Q: What does PBEsol give for rutile HfO2?
A: The volume is 12.2 Å³ per atom.
In the lab, HfO2 (P21/c) shows a volume of 11.53 Å³/atom (diffraction).

Task: estimate the PBEsol result for FeSn2 (I4/mcm) (AFM, alternating (110) planes).
Answer: volume 18.1 Å³ per atom
In experiments on FeSn2 (I4/mcm), the volume is 18.97 Å³/atom (diffraction).

Q: What does PBE give for LaPt3B (Pm-3m) (at 4 GPa)?
A: The volume is 16.9 Å³ per atom.

Q: What does PBE give for Ba2OFCl (Cmme)?
A: The volume is 27.3 Å³ per atom.

Q: What does PET-OMat-S (machine-learned potential) give for Mn2IrCu (Pmmm) (uniaxial [100] strain of -2.4%)?
A: The volume is 12.6 Å³ per atom.

Q: What does rev-vdW-DF2 give for Ge4SSe3 (Pmc21) (-3% uniaxial strain along [100])?
A: The volume is 22.8 Å³ per atom.

Q: What does PET-OMAD-S (machine-learned potential) give for YScAuGa (P-43m)?
A: The volume is 20.4 Å³ per atom.

Q: What does LDA give for Ag3Ga (Pm-3m)?
A: The volume is 15.8 Å³ per atom.

Task: estimate the PBE result for ErHo2Mn4Sn4 (Immm).
Answer: volume 21.6 Å³ per atom

Task: estimate the PBE result for SnSiO4 (C2).
Answer: volume 17.6 Å³ per atom

Q: What does PBE+D3(BJ) give for NbWMo2S8 (Pmm2) (at 6 GPa)?
A: The volume is 16.2 Å³ per atom.

Task: estimate the PBEsol result for La3YO6 (Cm).
Answer: volume 15.3 Å³ per atom